| compound | symmetry | system | method | remark | result | observed |
|---|---|---|---|---|---|---|
| ordered PbSe0.8Te0.2 | No. 194 | - | GFN1-xTB (tight binding) | - | min. optical phonon freq. at Γ (imag. as negative) 11.92 cm⁻¹ | - |
| Na2YAsO4 | No. 10 | - | OFR2 | - | conduction-band effective mass 0.45 m_0 | - |
| InGa2TiP4 | No. 111 | - | GGA-PBEsol | - | electronic DOS in a window of about ±0.2 eV centered on the Fermi energy 0.418 states/eV per atom; spin polarisation of the electronic states near the Fermi level 65.07 %; maximum local spin moment 0.594 μB | - |
| HfTiSi4 | F222 | +1.2% biaxial strain in the (001) plane | GGA-PBEsol | - | volume per atom 15.1 Å3/atom | - |
| Fe3Ir2PdNi6 | Pmm2 | +2.4% biaxial strain in the (001) plane | SevenNet-l3i5 (machine-learned potential) | - | E(ε) − E(0) 9.129 meV/atom; average in-plane normal stress (+ tensile, − compressive) 4.746 GPa | - |
| Cd3Zn4SSe6 | Cm | -0.75% uniaxial strain along [010] | HSE | - | longest Se bond length in the first coordination shell 2.651 Å; strain averaged over the two transverse directions 0.230 % | - |
| CaTiCl6 | No. 166 | - | HSE | - | theoretical bandgap 3.45 eV | - |
| ZrICl | No. 12 | - | HSE06+D3 | - | lattice constant a 15.16 Å; b lattice parameter 3.548 Å; lattice parameter c 6.384 Å; calculated density 5.125 g cm⁻³; mean nearest-neighbour distance 2.739 Å | - |
| Rh2CoAs | No. 139 | - | SevenNet-l3i5 (machine-learned potential) | without LO-TO splitting | ω_max(Γ) 194 cm⁻¹ | - |
| FeNi4 | No. 87 | - | DFT-LDA | - | Ku 0.158 MJ/m³; mL (most magnetic element) 0.046 μB; Poisson's ratio (Voigt–Reuss–Hill average) 0.303; aggregate compressional wave velocity VP 6.493 km/s; transverse elastic wave velocity in the polycrystal 3.452 km/s; Debye temperature (elastic) 530.1 K | FeNi4 (Fm-3m): magnetic anisotropy constant = 0.00015 MJ/m³ (K1) |
| SrSnP2O8 | No. 12 | - | SOGGA11-X | - | theoretical smallest valence-to-conduction band gap at the same k-point 8.093 eV | - |
| KBrCl6 | No. 12 | - | GGA-PBEsol | - | E_form -0.61 eV per atom | - |
| ordered Ga0.2Al0.8Sb0.4As0.6 | No. 119 | - | SG4 | without LO-TO splitting | ω_max(Γ) 361 cm⁻¹ | - |
| Sr2FeNbO6 | No. 225 | - | HLE17 | - | maximum local spin moment 4.038 μB | - |
| ordered In0.5Ga0.5Se | No. 123 | - | DFT-LDA | - | electronic DOS in a window of about ±0.4 eV centered on the Fermi energy 0.382 states/eV per atom | - |
| inverse Heusler Mn2CoAl | F-43m | +1.8% shear strain between [110] and [001] | PBEsol+SOC | doubtful | total magnetic moment per atom 0.50 Bohr magnetons per atom | unstrained Mn2CoAl (F-43m): saturation moment per atom = 0.4825 μB (polycrystal, spontaneous magnetisation from isotherms at 2 K up to 10 T) |